First-principles data

We ran DFT-PBE on LiNbMoO₆ [No. 146] (remark: doubtful) and found that its directionally averaged hole effective mass (harmonic mean) is 4.938 m0.

When Al₂PCl [No. 156] is calculated with rev-vdW-DF2, the density is 1.784 g/cm3, the nearest-neighbor distance averaged over all atoms is 2.494 Å, the a-axis length is 3.860 Å, the c-axis lattice parameter is 34.74 Å and the mean Al-site bond distance (CN = 3) is 2.494 Å.

When rutile-type SiO₂ (under uniaxial strain of -1.2% in the [110] direction) is calculated with HSE06@PBE, the calculated band gap Eg is 7.3 eV. In the lab, unstrained SiO2 (P42/mnm) shows an optical gap of 8.75 eV (single crystal, 290 K, optical absorption threshold).

We ran PBE+D3(BJ) on LaYC₂I₂ [No. 8] and found that its minimum first-shell distance around La is 2.490 Å and its distance from lanthanum to the furthest atom in its first coordination sphere is 2.821 Å.

When cubic GeTe is calculated with DFT-r2SCAN, the atomic volume is 27 Å^3/atom. Experimentally, it has a volume of 27.27 Å³/atom (diffraction).

When Pt₆Ge₂Si [No. 174] ((112̄0) in-plane biaxial strain of -1.6%) is calculated with DFT-r2SCAN, the atomic volume is 15 Å^3/atom.

When NaAsSSe [No. 160] is calculated with DFT-PBE (remark: doubtful), the directionally averaged hole effective mass (harmonic mean) is 0.741 m0.

When Mo₂S₂SeTe [No. 156] (under uniaxial strain of +2% in the [112̄0] direction) is calculated with DFT-HSE06, the calculated Eg (direct) is 0.814 eV.